DFT results

Q: What does PET-OMAD-S (machine-learned potential) give for indium(I) iodide in Cmcm?
A: The mean atomic volume is 34 A^3/atom.
In the lab, it shows a volume of 37.35 Å³/atom (diffraction).

Q: What does r2SCAN give for AuCu3-type In3Y (+1% equibiaxial strain in (001))?
A: The average DOS within approximately ±0.2 eV of the Fermi level is 0.421 states/eV per atom, the avg. Fermi velocity v_F is 7.590 10⁵ m/s, the direction-averaged Drude plasma frequency is 6.432 eV, the ω_p (basal plane) is 6.289 eV, the c-axis Drude plasma frequency is 6.708 eV and the product of resistivity and electron mean free path, averaged over directions is 11.53 10⁻¹⁶ Ω m².

Task: estimate the PBEsol result for LaB6 in Pm-3m (+3% uniaxial strain along [001], other dimensions held).
Answer: phonon-limited basal-plane resistivity at room temperature 8.316 μΩ-cm, 300 K lattice-scattering resistivity along c 8.512 μΩ-cm, electron-phonon coupling strength λ 0.243 and average distance an electron travels between collisions at room temperature 20.07 nm
When unstrained LaB6 (CaB6 type, Pm-3m) is measured, the resistivity is 15 μΩ cm. When unstrained LaB6 (Pm-3m) is measured, the resistivity is 15 μΩ cm (300 K) and the electron–phonon coupling constant is 0.33 (by McMillan's formula, from superconducting transition temperature).

Task: estimate the PBEsol+SOC result for YZnSn in P63/mmc.
Answer: average DOS within approximately ±0.2 eV of the Fermi level 0.450 states/eV per atom

Task: estimate the PET-MAD-S 1.6 (machine-learned potential) result for IrWGe2 in Fm-3m (remark: without LO-TO splitting).
Answer: ω_max(Γ) 206 1/cm

Task: estimate the PET-OMAD-S (machine-learned potential) result for LiIrGa2 in Fm-3m (at 6 GPa).
Answer: mean atomic volume 13 A^3/atom
Experiment gives LiIrGa2 (Fm-3m) at ambient pressure a volume of 13.53 Å³/atom (diffraction).

Task: estimate the r2SCAN result for Zr2Ag in I4/mmm (+1.5% biaxial strain in the (001) plane) (remark: without LO-TO splitting).
Answer: ω_max(Γ) 205 1/cm

Task: estimate the PBE0 result for ceria (cerium dioxide) in Fm-3m.
Answer: computed E_g^dir 4.509 eV
When it is measured, the smallest direct gap is 3.27 eV (cubic fluorite, powder, UV-vis absorption).

Task: estimate the MACE-MPA-0 (machine-learned potential) result for delta-HAlO2 in Pmn21 (+1.5% equibiaxial strain in (001)).
Answer: elastic strain energy 3.755 meV/atom and ⟨σ_∥⟩ (tension positive) 5.370 GPa

Q: What does PBE give for CaSi2 in I41/amd?
A: The mean atomic volume is 21 A^3/atom.
In experiments on CaSi2 (P-3m1), the volume is 22.25 Å³/atom (diffraction).

Task: estimate the PBEsol result for fluorite-type purple gold.
Answer: mean atomic volume 18 A^3/atom
Experiment gives AuAl2 (Fm-3m) a volume of 18.00 Å³/atom (diffraction).

Q: What does PBEsol give for Al2RhMo in P4/mmm?
A: The mean atomic volume is 14 A^3/atom.

Task: estimate the PBEsol result for Sn3SrTe4 in Pm-3m.
Answer: ΔE_f -0.6 eV atom⁻¹

Q: What does PBEsol give for fluorite-type lanthanum dihydride (-1% equibiaxial strain in (001))?
A: The crystallographic density D_x is 5.390 g cm⁻³, the mean nearest-neighbour (NN) spacing is 2.416 Å, the shortest La nearest-neighbour distance is 2.416 Å, the d_max from La to its first coordination shell is 2.416 Å and the ε_⊥ (normal to the (001) plane) is 1.156 %.
When unstrained LaH2 (fcc, Fm-3m) is measured, the density is 5.14 g/cm³.

Task: estimate the AM05 result for BeTe in F-43m.
Answer: electron effective mass 0.35 m_e

Q: What does PET-OMAD-S (machine-learned potential) give for Ge5Si in P3m1 (+0.75% biaxial strain in the (11-20) plane)?
A: The lattice thermal conductivity at room temperature, averaged over x, y and z is 30.89 W/m·K, the phonon thermal conductivity perpendicular to the c-axis at room temperature is 33.31 W/m·K, the lattice thermal conductivity in the c direction at room temperature is 26.05 W/m·K and the average lattice thermal conductivity of the isotopically pure crystal at room temperature is 34.34 W/m·K.

Task: estimate the PBEsol result for ZrHfB2 in P4/mmm.
Answer: ΔE_f -0.4 eV atom⁻¹

Task: estimate the PBEsol on HSE06 bands with spin–orbit coupling result for stishovite (silicon dioxide) in P42/mnm.
Answer: electron mobility (directional average, 300 K) 368.7 cm²/Vs, electron mobility in the ab plane at room temperature 336.1 cm²/Vs and electron mobility μ_e in the c direction at room temperature 433.8 cm²/Vs
As measured, SiO2 (amorphous) has an electron mobility of 20 cm²/(V s) (300 K, lattice mobility). As measured, SiO2 (amorphous, vitreous) has an electron mobility of 20 cm²/(V s) (approximate value).

Q: What does PBEsol give for rock-salt rubidium fluoride in Fm-3m (at a pressure of 3 GPa)?
A: The cell parameter a is 5.453 Å, the crystallographic density D_x is 4.280 g cm⁻³, the mean nearest-neighbour (NN) spacing is 2.726 Å, the shortest F nearest-neighbour distance is 2.726 Å, the d_max from F to its first coordination shell is 2.726 Å and the (V − V_0)/V_0 is -8.149 %.
In the lab, RbF (fcc, Fm-3m) at ambient pressure shows a = 5.652 Å (298 K). In the lab, RbF (halite type, Fm-3m) at ambient pressure shows a density of 3.86 g/cm³.

Q: What does PET-OMAD-S (machine-learned potential) give for CdZn3Se4 in P-43m?
A: The bulk modulus is 59 GPa.

Q: What does PW91 give for hcp cadmium metal in P63/mmc?
A: The computed VBM–CBM gap is 0.0 eV.
Experiment gives it a band gap of 0 eV (a metal, no gap).

Task: estimate the PBE result for β-Cu2BaS2 (+3% equibiaxial strain in (001)).
Answer: mean atomic volume 20 A^3/atom
Measurements on unstrained Cu2BaS2 (Pnma) find a volume of 19.51 Å³/atom (diffraction).

Q: What does PBEsol give for TiZr3N4 in Pm-3m?
A: The crystallographic density D_x is 6.952 g cm⁻³, the mean nearest-neighbour (NN) spacing is 2.242 Å, the cell parameter a is 4.485 Å and the ⟨d_NN⟩ (Zr site, 6-fold coordination) is 2.242 Å.

Task: estimate the r2SCAN result for CsCl-type RuTi.
Answer: intrinsic resistivity at 300 K 5 μΩ-cm